Ge2In2Te5 [P-3m1]; DFT (LDA) (remark: doubtful); density of states within about 0.2 eV of the Fermi energy: 0.223 states/eV per atom
rutile niobium dioxide [P4₂/mnm]; PW91; density of states within about 0.2 eV of the Fermi energy: 0.519 states/eV per atom
silver; DFT-PBE; density of states within about 0.2 eV of the Fermi energy: 0.275 states/eV per atom; Fermi velocity averaged over the Fermi surface: 13.90 10⁵ m/s; VRH shear modulus G: 27.89 GPa; Young's modulus (Voigt–Reuss–Hill average): 75.95 GPa; elastic constant C11: 111.6 GPa; elastic constant C12: 81.49 GPa; vs lab value: shear modulus 29 GPa (fcc), Young's modulus 79 GPa (polycrystal, 291 K, worked, static or longitudinal vibrations), C11 122.2 GPa (single crystal), C12 93.4 GPa (A1, single crystal, 298 K, adiabatic)
Hg2 P2 Pb1 [P4̄m2], at a pressure of 1.5 GPa; PBE+D3(BJ); density of states within about 0.2 eV of the Fermi energy: 0.461 states/eV per atom
Pt1 S4 Ta1 [P2/m]; rSCAN; density of states within about 0.2 eV of the Fermi energy: 0.549 states/eV per atom
Ge1 In1 Sb1 Te4 [I4̄m2], lattice fixed to that of GaGeSbTe₄; DFT-PBEsol; density of states within about 0.2 eV of the Fermi energy: 0.369 states/eV per atom
Ag1 Ni1 [P4/mmm], +1.2% uniaxial strain parallel to [001]; DFT-PBEsol; density of states within about 0.2 eV of the Fermi energy: 1.433 states/eV per atom; Fermi velocity averaged over the Fermi surface: 2.582 10⁵ m/s; spin polarization near E_F: -55.20 %; max. atomic spin moment m_s: 0.286 μB; elastic strain energy: 0.405 meV atom⁻¹; axial stress under uniaxial loading (tensile positive): 0.900 GPa
zirconium nitride [P6₃/mmc]; r²SCAN+SOC (remark: doubtful); density of states within about 0.2 eV of the Fermi energy: 0.289 states/eV per atom; Fermi velocity averaged over the Fermi surface: 5.862 10⁵ m/s
Nb1 S2 Se2 Sn1 [P3m1], (0001)-plane biaxial strain: -0.8%; rev-vdW-DF2; density of states within about 0.2 eV of the Fermi energy: 0.401 states/eV per atom; elastic strain energy: 1.449 meV atom⁻¹; half-trace of the in-plane stress tensor (compression negative): -1.237 GPa
Ag1 In1 Sn2 [P3̄m1]; r²SCAN+D3(BJ); density of states within about 0.2 eV of the Fermi energy: 0.373 states/eV per atom; Fermi velocity averaged over the Fermi surface: 9.195 10⁵ m/s
C4 Sc1 Ti3 [Cmmm], ε_biax = +3% in the (010) plane, all other strains zero; TPSS; density of states within about 0.2 eV of the Fermi energy: 0.285 states/eV per atom
palladium, at a pressure of 20 GPa; DFT-PBEsol; density of states within about 0.2 eV of the Fermi energy: 2.035 states/eV per atom; Fermi velocity averaged over the Fermi surface: 3.128 10⁵ m/s; isotropically averaged Drude plasma energy: 7.812 eV; orientation-averaged ρλ product: 3.909 10⁻¹⁶ Ω m²; vs lab value: Pd (Fm-3m) at ambient pressure: plasma energy 5.46 eV (Drude fit by eye to infrared optical constants)